Compound	Symmetry	measured	Method	Calculated maximum bandgap in the neighbourhood of the Fermi energy [eV]	Calculated occupied-unoccupied gap [eV]
tetragonal CaTaNO2	#140	CaTaNO2 (orthorhombic perovskite, Pnma): band gap 2.47 eV (powder, UV-vis diffuse reflectance)	DD-r2SCANH	2.494	2.494